Simulation summary

As measured, CaNb2O6 (Pbcn) has a static permittivity of 22.8 (298 K, component 11, at 5-500 kHz). CaNb2O6 (C2/m, #12) was studied in r2SCAN+rVV10, where its total (electronic + ionic) dielectric constant equals 15. CHgSc3 (Pm-3m, #221) was studied in DFT (r2SCAN), where its calculated density equals 6.25 g/cm³, its E_hull (compound itself excluded from the hull) equals -64 meV per atom, its cohesive energy Ec equals 4.70 eV atom⁻¹ and its density of states at the Fermi energy equals 0.79 per eV per atom. CdI2-type HfTe2 was studied in PBE with spin-orbit coupling, where its GGA-PBE inversion energy Δ_inv (negative for inverted band order) equals 0.05 eV. Within rev-vdW-DF2, BaPd3Te2 (P321, #150) is found to have a formation enthalpy of -0.5 eV atom⁻¹. Within DFT (r2SCAN), Li2Be2SiTe5 (P1) is found to have a net magnetic moment μ of 0.0 μB/atom. NaAlSiO4 (P1) was studied in r2SCAN+rVV10, where its wavenumber of the lowest optical phonon at the Γ point equals 36 cm^-1 and its highest Γ-point phonon frequency including LO–TO splitting equals 1134 cm^-1. Within r2SCAN+rVV10, AgBrOPb (P4/nmm, #129) is found to have a calculated density of 6.46 g/cm³, an E_hull (compound itself excluded from the hull) of 86 meV per atom and a cohesive energy Ec of 3.43 eV atom⁻¹. Within the Bethe-Salpeter equation (on r2SCAN's bands), BaGa4O7 (C2/c, #15) (gap: G0W0) is found to have a Bethe-Salpeter binding energy Eb of the first singlet exciton of 0.544 eV, an E(first bright exciton) − E(S1) of 0.000 meV and an offset above S1 of the lowest singlet exciton that is not optically dark of 0.000 meV. Within DFT (r2SCAN), half-Heusler LiSbZn is found to have a formation enthalpy of -0.4 eV atom⁻¹. ClOPtS2Tm (P-3m1, #164) was studied in r2SCAN+rVV10, where its phonon mean free path at 50% cumulative lattice thermal conductivity at room temperature (BTE, r2SCAN) equals 156.1 nm, its Tr(κL)/3 of the isotopically pure material at room temperature (BTE, r2SCAN functional) equals 42.96 W/m·K, its four-phonon (4ph) share of scattering among the phonons responsible for heat transport at room temperature from the Peierls–Boltzmann equation in r2SCAN equals 5 %, its κ_lat along the highest-conductivity axis (T = 300 K, r2SCAN+rVV10) equals 62.7 W/m·K, its lattice thermal conductivity κa at room temperature from r2SCAN BTE calculations equals 62.68 W/m·K and its b-axis lattice thermal conductivity at room temperature from the Boltzmann transport equation with r2SCAN equals 62.68 W/m·K. Within r2SCAN+rVV10, AsNaS2 (Pm, #6) is found to have a net magnetic moment μ of 0.0 μB/atom. H2Pd2RhSc (I4/mmm, #139) was studied in DFT (r2SCAN), where its formation enthalpy equals -0.5 eV atom⁻¹. Within DFT (r2SCAN), CaO6SrTe2 (P-1, #2) is found to have a high-frequency dielectric constant ε∞ (r2SCAN) of 3.92. Experimentally, Ba2Cu3O6Y (P4/mmm) has an ordered moment of 0.64 μB (tetragonal, for Cu, Cu(2) plane site, neutron diffraction). tetragonal Ba2Cu3O6Y (P4/mmm, #123) was studied in r2SCAN+rVV10, where its largest atomic magnetic moment equals 0.50 μ_B, its Js equals 0.00 T and its energetic preference for ferromagnetism over the lowest-lying alternative ordering equals -63 meV per magnetic atom. AsBaH (Cmcm, #63) was studied in DFT (r2SCAN), where its mean atomic volume equals 24 A^3/atom. Within time-dependent r2SCAN, Be3Ir3OsPt (P4mm, #99) is found to have a main peak position of the TDDFT energy-loss function of 29.5 eV. Within r2SCAN+rVV10, Bi2O2S (Cmce, #64) (remark: without LO-TO splitting) is found to have a highest-frequency Γ mode without LO–TO splitting of 544 cm^-1. Measurements on PTa (I41md) find a bulk modulus of 225 GPa (synchrotron XRD in a diamond anvil cell). Within PBEsol, Reuss's bound at 300 K, PTa (I41md, #109) is found to have a PBEsol Reuss bulk modulus KR at room temperature of 213 GPa. Within phonons alone in r2SCAN, at 300 K, Sc2NCl2 (P-3m1) is found to have a mean free path of conduction electrons at room temperature with the r2SCAN meta-GGA of 5.9 nm. Within DFT (r2SCAN), Ga4GeSiTe2 (I-4, #82) is found to have a net magnetic moment μ of 0.0 μB/atom. Ba2HfSe2Te2 (Pbam, #55) was studied in derived from perturbation theory for the dielectric response (r2SCAN), where its highest principal index of refraction equals 2.90 and its largest principal value of Z*(Hf) equals 7.60 e. Experiment gives ScPO4 (I41/amd) a volume of 10.50 Å³/atom (diffraction). Within r2SCAN, at 300 K with vibrations, zircon-type ScPO4 (I41/amd) is found to have a r2SCAN volume at room temperature including vibrational effects of 10.59 A^3/atom. Within r2SCAN+rVV10, YBiO2Br2 (Pmma) is found to have an electron DOS mass of 0.71 mₑ, a lightest principal electron mass of 0.44 mₑ, a heaviest principal electron mass of 1.83 mₑ, a splitting between the lowest and next conduction bands at the conduction band minimum of 0.12 eV, a valence-band DOS effective mass of 2.08 mₑ and a mh* along the lightest direction of 0.66 mₑ. Within r2SCAN+rVV10, BaIr4KSb4 (Cmmm, #65) is found to have a net magnetic moment μ of 0.0 μB/atom. K3Ag3As2 (R-3m) was studied in hybrid DFT (HSE06), where its calculated minimum vertical gap between the valence and conduction bands equals 1.82 eV, its calculated density equals 4.30 g/cm³ and its E_hull (compound itself excluded from the hull) equals -62 meV per atom. Within DD-RSH-CAM with spin-orbit coupling, AuBr4Tl (I4/mcm, #140) is found to have a calculated band gap Eg of 1.4 eV. Within DFT-PBEsol, BaCaHf2O6 (P42mc, #105) is found to have a net magnetic moment μ of 0.0 μB/atom. Within DFT (r2SCAN), Ca3Ga3O14Si2Ta (P321, #150) is found to have a net magnetic moment μ of 0.0 μB/atom. Within DFT-PBEsol, B2SZr2 (R-3m, #166) is found to have a ρ(300 K) of 19 uOhm cm. Cd3HgSe2Te2 (C2/m, #12) was studied in DFT (r2SCAN), where its calculated density equals 6.34 g/cm³, its E_hull (compound itself excluded from the hull) equals 132 meV per atom and its cohesive energy Ec equals 2.10 eV atom⁻¹. Within optB86b-vdW, In2O5Ti (C2/m, #12) is found to have a formation enthalpy of -2.1 eV atom⁻¹. Br3ClF2Rb2 (P4/nmm, #129) was studied in at 0 K, the Pockels tensor, where its largest component of the clamped Pockels tensor equals 0.00 pm/V, its largest clamped electro-optic figure of merit n³r/ε with ε along the field equals 0.00 pm/V and its maximum clamped electro-optic figure of merit n³r equals 0.0 pm/V.